DFT results

TmKS2 (space group R-3m, rhombohedral) by PBEsol+SOC -> net magnetization 0.44 μB per atom
MnFeO3 (space group P21/m, monoclinic) by r²SCAN -> net magnetization 1.40 μB per atom
Au3V (space group Pm-3m, cubic), spins parallel by PBEsol -> net magnetization 0.85 μB per atom
inverse Heusler CoMn2Ge, -2.25% biaxial strain in the (001) plane by HSE06 (remark: doubtful: the run may have ended in a false, metastable or unconverged electronic or spin state) -> net magnetization 2.25 μB per atom; vs observed: unstrained CoMn2Ge (F-43m): saturation moment per atom = 0.7475 μB (polycrystal, 5 K, SQUID)
NiSr2O4 (space group Fd-3m, cubic) by HSE06 -> net magnetization 0.57 μB per atom
UIn3 (space group Pm-3m) by HSE06 (remark: not the ground state) -> net magnetization 0.73 μB per atom
Sn6Co5Au (space group P-3m1, trigonal) by r²SCAN -> net magnetization 0.38 μB per atom
Li7Mn5O12 (space group P2/m), -3% biaxial strain in the (100) plane by HSE06 -> net magnetization 0.50 μB per atom
CoFe2YC (space group P4/mmm, tetragonal) by PBEsol (remark: doubtful: two programs disagree under PBEsol) -> net magnetization 0.37 μB per atom
rubidium hexafluororuthenate(V) (RbRuF6) (space group R-3m, rhombohedral) by LAK -> net magnetization 0.38 μB per atom
LiNbCoAl (space group P42/mmc) by sX-LDA -> net magnetization 0.18 μB per atom
Pt5CrP (space group P4/mmm, tetragonal), spins up-up-down by PBEsol -> net magnetization 0.15 μB per atom
InMnVF6 (space group P312), -3.6% uniaxial strain along [11-20] by LDA -> net magnetization 0.78 μB per atom
CrTlIO6 (space group C2, monoclinic), spins 120° spiral by PBEsol+U -> net magnetization 0.00 μB per atom
Cr2Te (space group Cmcm, orthorhombic) by r²SCAN (remark: doubtful) -> net magnetization 0.06 μB per atom
vanadium ditelluride (VTe2) (space group R3m, rhombohedral) by optPBE-vdW -> net magnetization 0.32 μB per atom
CoPbS2 (space group P4/nmm, tetragonal), spins alternating (100) planes by AM05 (remark: doubtful) -> net magnetization 0.00 μB per atom
Ti2FeS4 (space group Fd-3m, cubic), at 2 GPa by PBEsol -> net magnetization 0.00 μB per atom
CoRuBaO6 (space group P-31m, trigonal) by BEEF-vdW -> net magnetization 0.20 μB per atom
Co2Ir (space group P-3m1, trigonal) by PBEsol -> net magnetization 0.00 μB per atom
NbV2CrN4 (space group R3m, rhombohedral) by LDA -> net magnetization 0.27 μB per atom
MnAuLi (space group I4mm), spins parallel by PBEsol -> net magnetization 1.35 μB per atom
SnReF6 (space group R-3) by vdW-DF -> net magnetization 0.38 μB per atom
NiCo3Pt (space group R3m, rhombohedral), -1.5% uniaxial strain along [010] by HSEsol -> net magnetization 1.44 μB per atom
CrPt4Zn (space group P4/mmm) by PBEsol+SOC (remark: not the ground state) -> net magnetization 0.06 μB per atom
NbFeBiSrO6 (space group R3, rhombohedral), -2.25% biaxial strain in the (0001) plane by PBE0-1/3 -> net magnetization 0.40 μB per atom
gamma-manganese monosulfide (space group P63mc, hexagonal) by PBEsol+SOC (remark: not the ground state) -> net magnetization 2.44 μB per atom
CrMn2GeS6 (space group R3, rhombohedral), +3% uniaxial strain along [0001] by r²SCAN -> net magnetization 1.01 μB per atom
MnFePtNi5 (space group Amm2) by PBEsol -> net magnetization 1.20 μB per atom
Mn6Si (space group R-3m, rhombohedral) by PBEsol -> net magnetization 0.68 μB per atom
KH3Cu2S2O10 (space group C2/m, monoclinic) by r²SCAN -> net magnetization 0.11 μB per atom
ZnCeGe (space group P63/mmc, hexagonal) by optB86b-vdW -> net magnetization 0.25 μB per atom